DFT results

At the DFT-PBEsol level, Sn2SSe [#166] shows a lattice constant a of 4.136 Å, a lattice constant c of 20.24 Å, a density of 5.789 g/cm³, a mean distance to the nearest neighbour of 2.904 Å, a shortest distance from S to its first shell of neighbours of 2.883 Å and a longest distance from S to its first shell of neighbours of 2.883 Å.

At the DFT-PBE level, Al2Te3 (aluminum telluride) [#146] (under +4.5% shear between [1-100] and [0001]) shows an energy relative to the unstrained cell of 2.229 meV/atom and a shear stress of 0.483 GPa.

According to DFT-PBE, Co4HfZrNi4 intermetallic [#65] (remark: doubtful: it includes the strain energy of another functional's geometry) has a formation energy of -0.10 eV per atom.

At the DFT-PBEsol level, GaAlPSb [#160] (remark: doubtful) shows a density of states within about 0.2 eV of the Fermi level of 0.034 states/eV per atom.

According to DFT-r2SCAN, HgZnSSe [#25] has a bulk modulus of 62 GPa.

According to DFT-PBEsol, SnSiO4 [#9] (under uniaxial strain of +1.2% in the [010] direction) has a calculated smallest direct gap of 3.200 eV.

At the DFT-PBE level, Sc7InN8 (scandium indium nitride) [#10] ((001) in-plane biaxial strain of -3%) shows an energy relative to the unstrained cell of 32.45 meV/atom and a mean in-plane stress, positive in tension of -15.27 GPa.

At the PET-MAD-S 1.6 (machine-learned potential) level, RbCuTiN2 (rubidium copper titanium nitride) [#115] (under uniaxial strain of +1.5% in the [100] direction) shows a volume of 16.9 Å³ per atom.

According to DFT-PBE, rhombohedral AgBiSe2 [R-3m] (-1.2% biaxial strain in the (11-20) plane) (remark: doubtful: the gap is so narrow that the bands may be crossed or inverted) has a calculated smallest direct gap of 0.817 eV.

According to PET-OMat-S (machine-learned potential), CdMgHg2STe3 [#38] has a transverse speed of sound in a polycrystal of 1.507 km/s and an elastic Debye temperature of 156.5 K.

According to PET-OMat-S (machine-learned potential), Mn2NiPdSb2 (manganese nickel palladium antimonide) [#160] has a formation energy of -0.24 eV per atom.

At the PET-MAD-S 1.6 (machine-learned potential) level, InGaAsSb [R3m] (-0.75% uniaxial strain along [11-20]) shows an energy relative to the unstrained cell of 0.349 meV/atom and a uniaxial stress, positive in tension of -0.542 GPa.

At the DFT-PBE level, Co2B (cobalt boride) [#140] (+3% biaxial (001) strain at constant perpendicular cell length) (remark: doubtful) shows an energy relative to the unstrained cell of 28.17 meV/atom.

At the PET-MAD-S 1.6 (machine-learned potential) level, Ge5Si3 [#8] (under uniaxial strain of +4.5% in the [100] direction) shows a volume of 22.4 Å³ per atom.

According to GFN1-xTB (tight binding), Mo2S3Se [#11] (under uniaxial strain of +0.5% in the [010] direction) (remark: doubtful: it relaxed to a cell whose proportions differ from the given one's by over 8%) has a volume of 18.6 Å³ per atom.

According to GFN1-xTB (tight binding), Al2PAs [#160] (remark: without LO-TO splitting) has a highest zone-center phonon of 419 cm⁻¹.

At the DFT-r2SCAN level, ThGeO4 [#141] shows a static dielectric constant of 13.7.

At the PET-OMAD-S (machine-learned potential) level, Sb [#229] (remark: doubtful: it includes the strain energy of another functional's geometry) shows an energy relative to the R-3m structure of 179.4 meV/atom.

According to WC, ilmenite NaNbO3 (remark: doubtful: it includes the strain energy of another functional's geometry) has a formation energy of -2.58 eV per atom. When NaNbO3 (orthorhombic perovskite, Pbcm) is measured, the formation enthalpy is -1299 kJ/mol, or -2.692 eV/atom (powder, 298 K, oxide melt solution calorimetry with thermochemical cycle).

According to DFT-PBEsol, LiBiS3 [R-3c] has a formation energy of -0.19 eV per atom.

According to DFT-r2SCAN, VH2 (vanadium hydride) [#225] (at the lattice parameters of TiH2) has a magnetic moment of 0.57 μB per atom.

According to SevenNet-0 (machine-learned potential), PbSrHf2O6 [Fm-3m] has a volume of 14.3 Å³ per atom.

At the DFT-r2SCAN level, TiGeSi2O8 [#44] shows a volume of 8.9 Å³ per atom.

According to PW91, HfPt6Si6 (hafnium platinum silicide) [#191] (remark: doubtful) has a density of states within about 0.4 eV of the Fermi level of 0.462 states/eV per atom.